A neutral Co-on-B antisite (9-fold site) in Co4B3 (C2/c) (42-atom cell) was studied in r²SCAN, where its mean outward NN displacement Δr around the defect equals 0.130 angstrom and its maximum atomic displacement in the host lattice equals 0.454 angstrom.
Within r²SCAN, the (11-20) surface of In3GaTe4 (R-3m) (6.4 Å film) is found to have a work function φ of 4.33 eV.
Within r²SCAN, a neutral Sb vacancy (site 3 of 4) in In4GaAsSb4 (Imm2) (30-atom cell) is found to have a mean outward NN displacement Δr around the defect of -0.292 angstrom and a maximum atomic displacement in the host lattice of 1.113 angstrom.
Pb₅SnSeTeS₄ (Pm) was studied in PET-OMat-S (machine-learned potential), where its S-wave velocity of the polycrystalline material equals 1.551 km s⁻¹ and its Debye temperature (elastic) equals 167.0 K.
Within PBEsol, Ca4N2BrI (R-3m) (remark: without LO-TO splitting) is found to have a highest-frequency Γ mode without LO–TO splitting of 476 1/cm.
The (110) surface of Sn₂Ca₂AsP (P4mm) (11.8 Å film) was studied in HSE06, where its computed energy gap equals 0.00 eV.
Within MACE-MPA-0 (machine-learned potential), indium on the mercury site (InHg) in HgKC₂N₂I (Cmcm) (1 in 6) is found to have a substitutional energy of -0.17 eV.
In₈Au₂Ir₂CaSr₃ (Cm) was studied in r²SCAN+SOC (remark: doubtful: it includes the strain energy of another functional's geometry), where its ΔE_f equals -0.59 eV per atom.
Within MS0, silver on the cadmium site (AgCd) (site 2 of 2) in CdMgSe₂ (Cm) (1 in 8) is found to have a net spin magnetisation per cell of 0.999 Bohr magnetons and a largest atomic spin magnetic moment of 0.186 Bohr magnetons.
Measurements on H2CdO2 (P-3m1) find a band gap of 4.45 eV (nanostructure, 40 nm, optical absorption). Within PBE0, silver on the cadmium site (AgCd) in gamma-H₂CdO₂ (1 in 6) (remark: doubtful) is found to have a computed largest spacing between adjacent energy levels near the Fermi level of 2.956 eV.
Pb substituting for In (6-fold site) in In5Se8 (I-4m2) (1 in 10) was studied in r²SCAN, where its unit-cell edge length a equals 7.944 angstrom, its lattice constant c equals 11.38 angstrom, its average distance from the impurity site to the 6 nearest atoms equals 2.823 angstrom and its relative variation of the volume per atom equals 0.813 %.
Within PET-OMAD-S (machine-learned potential), tin on the arsenic site (SnAs) (site 1 of 4) in Ni₄Hf₃As₄ (P1) (1 in 12) is found to have a substitutional energy of 0.97 eV.
Within r²SCAN, As substituting for P (3-fold site) in RhNiP (P31m) (1 in 9) is found to have an average DOS within approximately ±0.4 eV of the Fermi level of 0.424 states/eV per atom.
Within r²SCAN, a neutral vacant carbon site (VC) in CoCsC₄O₄ (I-4) (40-atom cell, from the pure elements) is found to have an E_f of 1.70 eV.
Cl substituting for N in Ba2PdCuN (P4/mmm) (1 in 6) was studied in HSE06, where its average DOS within approximately ±0.4 eV of the Fermi level equals 0.197 states/eV per atom.
Within HSE06, zinc on the aluminum site (ZnAl) in Al₂GaBP₄ (Amm2) (1 in 8) (remark: doubtful: it includes the strain energy of another functional's geometry) is found to have a substitutional energy of 1.66 eV.
Mo₉Ti₂Hf (Immm) was studied in r²SCAN+SOC, where its computed energy gap equals 0.00 eV.
Gold on the platinum site (AuPt) in AgPtNb₆ (Pm-3) (1 in 4) was studied in PBEsol, where its substitutional energy equals 1.23 eV.
A nanosheet of VCl₃ (C2/m) (1 layer) was studied in HSE06+D3(BJ), where its total magnetic moment per atom equals 0.50 Bohr magnetons per atom.
Within r²SCAN, YNi2Cu (R-3m) is found to have an atomic volume of 15.9 A^3/atom.
Within BEEF-vdW, a neutral strontium antisite on the palladium site (SrPd) (site 1 of 4) in Pd₃Sr₂AsP₂ (Immm) (32-atom cell, from the pure elements) (remark: doubtful: it includes the strain energy of another functional's geometry) is found to have an E_f of 1.32 eV.
A neutral vacant manganese site (VMn) (site 2 of 2) in Al₅CuMn₄ (P4/mmm) (40-atom cell) was studied in N12, where its average DOS within approximately ±0.4 eV of the Fermi level equals 0.570 states/eV per atom, its DOS spin polarization near E_F equals -29.03 %, its net spin magnetisation per cell equals 33.72 Bohr magnetons and its largest atomic spin magnetic moment equals 2.412 Bohr magnetons.
A (001)-oriented film of Al₁₂Cr (about 8 Å thick, with Si for the outermost Al) was studied in r²SCAN, where its average DOS within approximately ±0.2 eV of the Fermi level equals 0.517 states/eV per atom.
Within SOGGA, AuNa₅Br₃Cl (Cm) is found to have a computed energy gap of 2.84 eV.
Within r²SCAN, arsenic on the phosphorus site (AsP) in PdP₃ (Im-3) (1 in 24) is found to have a substitutional energy of 0.26 eV.
Ta substituting for Hf (site 2 of 3) in Hf3TiIn (Cmcm) (16.7% Ta) was studied in HSE06, where its average DOS within approximately ±0.4 eV of the Fermi level equals 0.622 states/eV per atom.
Within HSE06, lithium on the palladium site (LiPd) (site 5 of 7) in Ag₃Pd₁₃ (Amm2) (1 in 26) is found to have an average DOS within approximately ±0.4 eV of the Fermi level of 0.901 states/eV per atom.
Within PBEsol+D3(BJ), Sn₂Si₃GeSe₁₂ (P1) (remark: doubtful) is found to have a directionally averaged hole effective mass (harmonic mean) of 0.971 m_0.
Within HSE06, Ga₆Ag₂Pt₇PdLa₄ (I-42m) is found to have a computed energy gap of 0.00 eV.
Within WC, the (001) surface of scheelite-type MoCaO₄ (I4₁/a) (5.7 Å film) is found to have an IP of 7.32 eV.
GaMoO₃ (C2/c) was studied in r²SCAN (remark: not the ground state), where its shortest interatomic distance equals 1.816 angstrom.
A neutral Se vacancy (site 2 of 3) in Hf4SnS7Se3 (P3m1) (45-atom cell, from the pure elements) was studied in r²SCAN+D3(BJ), where its E_f equals 3.86 eV.